DFT results

Crystal, Space group, Case, Theory, Result, expt.
C4H6Cl10Ge4, "P-1, #2", "+1% uniaxial deformation along [010], cell otherwise fixed", rVV10, theoretical smallest direct gap 3.444 eV, -
ordered AlP0.5Sb0.5, "I-42d, #122", -2.4% [100] uniaxial strain, HSE, "theoretical smallest direct gap 1.870 eV; hole mass (harmonic mean over directions) 0.303 m_e; energy relative to the unstrained cell 3.279 meV/atom; uniaxial stress, positive in tension -1.731 GPa", -
C3H9ClSi, "P21/m, #11", -, HSE06+D3, theoretical smallest direct gap 7.240 eV, -
PNO2F6, "C2/m, #12", -, HSE06+D3, theoretical smallest direct gap 5.753 eV, -
ordered Hf0.125Ti0.875O2, "P1, #1", -1% [001] uniaxial strain, r²SCAN, theoretical smallest direct gap 2.785 eV, -
LiCa2AgCl6, R3, at 2 GPa, HSEsol, theoretical smallest direct gap 5.226 eV; median energy of the optical transitions 10.71 eV, -
C10H8Br2F2N2Pt, "P-1, #2", at a pressure of 0.5 GPa, HSEsol, theoretical smallest direct gap 3.403 eV, -
C2H3P, "Cmc21, #36", at a pressure of 4.5 GPa, r²SCAN+D3(BJ), theoretical smallest direct gap 2.879 eV, -
SrHfSb2O8, "P-3, #147", at the lattice parameters of SrHfP2O8, HSE, theoretical smallest direct gap 4.028 eV; median energy of the optical transitions 9.805 eV, -
CH4N2Se, "P21212, #18", at a pressure of 2 GPa, rVV10, theoretical smallest direct gap 2.595 eV, -
PdS6Br2, P-1, -, HSE, theoretical smallest direct gap 1.956 eV, -
K2SrZn2S4, "C2/m, #12", -, evGW@r²SCAN, theoretical smallest direct gap 4.472 eV, -
ordered Sr0.8Ca0.2Te, "R-3m, #166", -, evGW@r²SCAN, theoretical smallest direct gap 3.972 eV, -
C22H18O2, "P-1, #2", at a pressure of 0.5 GPa, DD-r²SCANH, theoretical smallest direct gap 4.457 eV, -
Ga2TeSe, Ima2, -1.5% biaxial strain in the (001) plane, GW (G0W0 from HSE06), theoretical smallest direct gap 0.652 eV, "GaTe0.5Se0.5 (alloy, monoclinic, C2/m): band gap 1.8 eV (nanostructure, photoluminescence)"
CsAlS2, C2/c, -, LDA, theoretical smallest direct gap 3.526 eV, -